With PET-OMat-S (machine-learned potential), we obtain for TaMo2B2 [P4/mbm] (+0.8% biaxial strain in the (001) plane) a volume of 12 Å³/atom.
Calculations on orthorhombic Li₂Se₃Si [Cmc2₁] with PET-OMAD-S (machine-learned potential) yield a volume of 23 Å³/atom.
Calculations on tetragonal Al₂CoCu [I4/mmm] with TM yield a volume of 12 Å³/atom.
With GGA-PBEsol, we obtain for tetragonal Ag₄Mg₅Tl [P4/mmm] (under biaxial strain of +3% in the (001) plane) a volume of 19 Å³/atom.
With r²SCAN, we obtain for Ta4VWMn2 [P4/mmm] (+2% biaxial strain in the (001) plane) a volume of 16 Å³/atom.
Calculations on orthorhombic AsIn₄N₂P [Pmm2] (3 GPa) with GGA-PBEsol yield a volume of 20 Å³/atom.
Experiment gives unstrained Te4Zr5 (I4/m) a volume of 24.74 Å³/atom (293 K, diffraction). With r²SCAN, we obtain for tetragonal Te₄Zr₅ [I4/m] (under biaxial strain of -1.5% in the (001) plane) a volume of 25 Å³/atom.
Calculations on orthorhombic AlIn₅P₅Sb [Pmm2] (uniaxially strained by +1% along [100]) with MACE-MPA-0 (machine-learned potential) yield a volume of 27 Å³/atom.
With GGA-PBEsol, we obtain for rhombohedral CuOSSc [R3m] a volume of 16 Å³/atom.
With r2SCAN+D4, we obtain for rhombohedral AlH₆Lu [R-3m] (8 GPa) a volume of 7 Å³/atom.
Calculations on orthorhombic ordered Ba₀.₅Sr₁.₅Cd₂Bi₂S [Amm2] (3 GPa) with optPBE-vdW yield a volume of 31 Å³/atom.
Calculations on monoclinic LiSSb [P2₁/m] with DFT-LDA yield a volume of 22 Å³/atom.
Calculations on tetragonal Al₃CoPtRh₃ [P4mm] with GGA-PBEsol yield a volume of 13 Å³/atom.
With r²SCAN, we obtain for monoclinic potassium tetratitanate (K₂Ti₄O₉) [C2/m] (4 GPa) a volume of 13 Å³/atom.
Calculations on orthorhombic AgLiSc₂Te₄ [Ima2] with MACE-MPA-0+D3(BJ) (machine-learned potential) yield a volume of 25 Å³/atom.
Calculations on orthorhombic F₅N₂Sb [Immm] with rev-vdW-DF2 (remark: doubtful: two programs disagree under rev-vdW-DF2) yield a volume of 17 Å³/atom.